compound; space group; theory; volume [Å³/atom]; experimental value
KBa7Bi3Se3; R3; r2SCAN+rVV10; 38.6; -
Ca7H12F2; #12; r²SCAN; 13.2; -
Y3Zr2Sn3; #193; r²SCAN; 25.9; -
Ta3WN4; P-6m2; GGA-PBEsol; 10.5; -
TlCl; #63; r2SCAN+rVV10; 29.4; TlCl (Pm-3m): volume = 29.68 Å³/atom (diffraction)
FeGaCrO4; P4122; r²SCAN; 10.5; -
BaRuO4; #33; r²SCAN; 16.7; -
InGa2N3; #36; HSEsol; 12.3; -
Ba4Cu3ReO12; #139; r2SCAN+U; 13.3; -
YIr3; #221; r²SCAN; 16.4; -
SrCu; #194; r²SCAN; 31.2; -
ThTeSe; #62; r²SCAN; 28.4; -